Calculated properties

InScY2N4 in R3m
functional: MACE-MPA-0+D3(BJ) (machine-learned potential)
mean atomic volume: 13.2 Å³/atom

Mo2PS2 in R-3m, at 4.5 GPa
functional: PBE+D3(BJ)
mean atomic volume: 15.0 Å³/atom

Nb2TaHfC4 in Cmmm, at 3 GPa
functional: r²SCAN
mean atomic volume: 11.4 Å³/atom

GeSi2 in P-3m1, +1.2% uniaxial strain along [1-100]
functional: PET-MAD-S 1.6 (machine-learned potential)
mean atomic volume: 21.1 Å³/atom

Pd3Co in C2/c
functional: r²SCAN
mean atomic volume: 14.3 Å³/atom

ordered Sn0.25Ge0.75O2 in Cmmm, +2.4% uniaxial strain along [010]
functional: PET-OMat-S (machine-learned potential)
mean atomic volume: 10.7 Å³/atom

Pt2SnTe6 in P-3m1, -1.6% uniaxial strain along [0001]
functional: PBE+D3(BJ)
mean atomic volume: 25.8 Å³/atom

AlTi6SiC4 in P-6m2
functional: PET-OMAD-S (machine-learned potential)
mean atomic volume: 12.1 Å³/atom

lanthanum gallium oxide (LaGaO3) in Imma, -1.5% uniaxial strain along [001]
functional: PBE
mean atomic volume: 12.1 Å³/atom
measured: unstrained LaGaO3 (Pnma): volume = 11.78 Å³/atom (diffraction)

CuPt-ordered GaP0.5As0.5 in R3m
functional: GFN1-xTB (tight binding)
mean atomic volume: 23.2 Å³/atom

InLa2 in P63/mmc
functional: MACE-MPA-0 (machine-learned potential)
mean atomic volume: 32.5 Å³/atom

Zn3Hg3S5Te in P3m1
functional: PBE
mean atomic volume: 25.0 Å³/atom